Calculated properties

Experiment gives SrSiO3 (Pm-3m) at ambient pressure a bulk modulus of 211 GPa (diamond-anvil cell P-V data).
Task: estimate the AFQMC result for cubic perovskite strontium metasilicate (pressurized to 15 GPa).
Answer: compression modulus 295 GPa

Q: What does G0W0+BSE give for orthorhombic SiSSe in Ima2 (pressurized to 4 GPa)?
A: The binding energy of the first direct exciton is 0.424 eV and the index of refraction at 589 nm (excitons included) is 2.382.

Task: estimate the HSEsol result for tetragonal AuNi2Zn in I-4m2.
Answer: mean atomic volume 12.5 A^3/atom

Task: estimate the WC result for hexagonal Pd6GeSi2 in P-62m.
Answer: density of states N(E) averaged over approximately EF ± 0.2 eV 0.199 states/eV per atom

Q: What does PBEsol give for trigonal Ni2Ga2Al in P-3m1?
A: The density of states N(E) averaged over approximately EF ± 0.2 eV is 0.267 states/eV per atom.

Task: estimate the BLYP result for trigonal GaGeP in P3m1 (shear strain of +3% between the [0001] and [11-20] directions).
Answer: strain-induced change in total energy 2.662 meV/atom and shear stress τ 1.223 GPa

Q: What does r²SCAN give for orthorhombic LaLuCo2Si2 in Imma?
A: The mean atomic volume is 18.5 A^3/atom.

Task: estimate the r2SCAN-L result for TaAgNiCu in I-4m2 (on the lattice of TaRhNiCu).
Answer: calculated E_gap 0.00 eV

Task: estimate the r2SCAN+D3(BJ) result for tetragonal beryllium selenide in P4/nmm (ε = +1% along [100], all other strain components zero).
Answer: frequency of the lowest Γ-point optical mode (negative values denote imaginary frequencies) 137.0 1/cm

Experiment gives Ba0.5Ca0.5CO3 (P21/m) a refractive index of 1.685 (barytocalcite, at 589 nm, middle principal value).
Task: estimate the HSE06+BSE result for barytocalcite Ba0.5Ca0.5CO3.
Answer: binding energy of the first direct exciton 2.518 eV and index of refraction at 589 nm (excitons included) 1.744

Task: estimate the PBEsol result for cubic Y6AlGaCN in F-43m.
Answer: enthalpy of formation -0.78 eV atom⁻¹

Q: What does PBEsol give for tetragonal MgPbHg2S4 in I-42m?
A: The compression modulus is 52 GPa.

Task: estimate the MACE-MPA-0 (machine-learned potential) result for trigonal LaPtAsO6 in P312.
Answer: enthalpy of formation -1.87 eV atom⁻¹

Q: What does DD-r2SCANH give for MgZn5CdO7 in Cm?
A: The calculated minimum direct band gap is 2.659 eV.

Q: What does PET-MAD-S 1.6 (machine-learned potential) give for GaAl2P2Sb in P3m1?
A: The elastic tensor component C44 is 34.83 GPa, the Poisson's ratio (Voigt–Reuss–Hill average) is 0.264, the Vickers hardness predicted by an empirical model is 5.798 GPa, the longitudinal wave velocity of the polycrystalline aggregate is 5.700 km s⁻¹, the polycrystalline transverse sound velocity is 3.228 km s⁻¹ and the ΘD (elastic) is 375.3 K.

Q: What does PBEsol give for trigonal ordered Hf0.5Ti1.5SiC3 in P3m1 ((0001) in-plane biaxial strain of +0.75%) (remark: doubtful)?
A: The εs is 24.7.